Simulation summary

compound	symmetry	functional	remark	compression modulus [GPa]	lab value
hauerite (manganese disulfide)	Pa-3, #205	r²SCAN+D3	D3 may have made this false	68	bulk modulus 76 GPa (hauerite, static compression)
NaCl-type cesium hydride	-	r²SCAN+D3	-	10	bulk modulus 8 GPa (powder, high-pressure X-ray diffraction)
CdI2-type cobalt(II) bromide	-	r²SCAN+D4, Reuss's bound, as under hydrostatic pressure	-	19	bulk modulus 24.9 GPa
monazite-type europium phosphate	-	r²SCAN0	-	134	bulk modulus 127 GPa (polycrystal)